At the SOGGA level, GeF4 (I-43m) (at 4 GPa) shows a computed band-gap energy of 5.2 eV.
At the DD-RSH-CAM+SOC level, RbCs3Te2 (P-4m2) (-1.5% biaxial strain in the (001) plane) shows a computed band-gap energy of 3.5 eV.
According to EV93, Al6P3As2Sb (Pmm2) (on the lattice of Ga6P3As2Sb) has a computed band-gap energy of 1.2 eV.
According to LC-ωPBE, Al4SiC4 (P6_3mc) (+2.25% uniaxial strain along [11-20]) has a computed band-gap energy of 6.5 eV. When unstrained Al4SiC4 (hexagonal wurtzite-type Al4SiC4, P63mc) is measured, the band gap is 2.5 eV (phase modulated spectroscopic ellipsometry).
At the DFT-HSE06 level, CuRbO2 (Cmcm) (on the lattice of CsCuO2) shows a computed band-gap energy of 2.9 eV.
At the HISS level, HfLa4 (R-3m) (at 2 GPa) shows a computed band-gap energy of 0.0 eV.
According to HSE12s, 8H-SiC (+1% biaxial strain in the (0001) plane, other dimensions held) has a computed band-gap energy of 2.6 eV. In experiments on unstrained SiC (8H, P63mc), the band gap is 2.86 eV (indirect, exciton gap).
According to DFT-HSE06, Ca2SSe (P4/mmm) has a computed band-gap energy of 3.2 eV.
At the evGW0@PBEsol level, Sn2PbSrO6 (R3) shows a computed band-gap energy of 4.0 eV.
According to revPBE0, CuMgP (P4/nmm) has a computed band-gap energy of 1.3 eV.
According to DFT-HSE06, Li3NbO4 (I4/mmm) (-1.5% biaxial strain in the (110) plane) has a computed band-gap energy of 2.6 eV.
At the optB88-vdW level, Cs2GeF2Cl4 (I4/mmm) (at 3 GPa) shows a computed band-gap energy of 1.8 eV.
According to SCAN, SrBa2S3 (P-3m1) has a computed band-gap energy of 2.6 eV.
According to DFT-HSE06, Al3Cu2Tb (P6/mmm) has a computed band-gap energy of 0.0 eV.
According to N12-SX, InTeI (P-1) has a computed band-gap energy of 1.6 eV.
At the DD-RSH-CAM level, HgMg4S5 (R3m) shows a computed band-gap energy of 3.1 eV.
At the DFT-PBEsol level, InHf4 (Immm) shows a computed band-gap energy of 0.0 eV.
According to DD-r2SCANH, Li2RbTeF (P4/mmm) has a computed band-gap energy of 3.1 eV.
At the r2SCAN+rVV10 level, Ge3S5Se (Cm) (+3% biaxial strain in the (001) plane) shows a computed band-gap energy of 0.5 eV.
According to DFT-r2SCAN, RuPdNi2Si2 (P4mm) has a computed band-gap energy of 0.0 eV.
According to GFN1-xTB (tight binding), Ag2CdI4 (I-42m) has a computed band-gap energy of 2.7 eV.
At the DFT-HSE06 level, InAlN2 (P3m1) (-1.6% uniaxial strain along [1-100]) shows a computed band-gap energy of 2.0 eV. Experiment gives Al0.5In0.5N (alloy, wurtzite, P63mc) an optical gap of 2.56 eV (film, sputtered on sapphire, degenerate n-type 10^20-10^21 cm-3, Burstein-Moss shifted).
At the DFT-HSE06 level, Al3PtTa2 (R-3m) (on the lattice of Ta2CoAl3) shows a computed band-gap energy of 0.0 eV.
At the DFT-HSE06 level, WO3 (P-421m) (+1.5% biaxial strain in the (001) plane, other dimensions held) shows a computed band-gap energy of 2.9 eV. As measured, unstrained WO3 (P21/c) has a band gap of 2.7 eV (indirect).
According to HSEsol, Al2AgCo2 (C2/m) has a computed band-gap energy of 0.0 eV.
According to DSH, Ga2Ag2SeSTe2 (C2) has a computed band-gap energy of 1.7 eV.
According to HSE06+D3(BJ), ZrHf2S4Te2 (P3m1) (at 4 GPa) has a computed band-gap energy of 0.0 eV.
According to r2SCAN+D3(BJ), ZrTi3N2 (Imma) (at 4 GPa) has a computed band-gap energy of 0.0 eV.
At the M06-SX level, CaMgCd2Se4 (P2/m) shows a computed band-gap energy of 1.5 eV.
According to DFT-HSE06, Fe6Sn3Si2Ge (Immm) has a computed band-gap energy of 0.0 eV.
According to HSE06+D3(BJ), Y2CBr2 (R-3m) has a computed band-gap energy of 1.6 eV.
At the DFT-r2SCAN level, HgNaPS4 (I-4) shows a computed band-gap energy of 2.6 eV.